Simulation summary

r2SCAN predicts that tetragonal Cu4Zn3 (space group I4/mmm, tetragonal) has a volume of 12.4 Å³ per atom.

r2SCAN gives tetragonal Ti2V2Mn (space group I4/mmm, tetragonal) a volume of 14.7 Å³ per atom.

r2SCAN gives monoclinic BiNbO4 (space group C2, monoclinic) a volume of 15.5 Å³ per atom. In the lab, BiNbO4 (P-1) shows a volume of 13.55 Å³/atom (diffraction).

r2SCAN gives Ta5Fe4P4 (space group I4/m) a volume of 13.4 Å³ per atom.

r2SCAN+rVV10 gives monoclinic CsBiBeS3 (space group P2_1/m, monoclinic) a volume of 28.0 Å³ per atom.

r2SCAN predicts that triclinic Hf2Zr13 (space group P-1, triclinic) has a volume of 23.2 Å³ per atom.

r2SCAN+rVV10 gives orthorhombic Na2(NH3)3BC3N3 (space group Cmc2_1, orthorhombic) a volume of 11.0 Å³ per atom.

r2SCAN gives MgZr2Pd3 (space group P4/mmm) a volume of 17.8 Å³ per atom.

r2SCAN predicts that orthorhombic Sr2Ir2In (space group Immm, orthorhombic) has a volume of 24.5 Å³ per atom.

r2SCAN+U gives tetragonal CaCoFeF6 (space group P4_2nm, tetragonal) a volume of 13.2 Å³ per atom.

r2SCAN predicts that tetragonal Li2BeCl4 (space group I-42m, tetragonal) has a volume of 21.7 Å³ per atom.

r2SCAN+rVV10 gives triclinic C6H7N5O4S (space group P-1, triclinic) a volume of 9.8 Å³ per atom. In experiments on it, the volume is 10.37 Å³/atom (298 K, diffraction).

r2SCAN predicts that orthorhombic Ho2UN4 (space group Pbam, orthorhombic) has a volume of 13.9 Å³ per atom.

r2SCAN predicts that CuAu5Ga2 (space group Pbam) has a volume of 16.9 Å³ per atom.

r2SCAN gives tetragonal Mn2Fe2IrPtAl2 (space group P-4m2, tetragonal) a volume of 13.6 Å³ per atom.

r2SCAN gives monoclinic Ag2Ga8Al (space group C2/m, monoclinic) a volume of 19.0 Å³ per atom.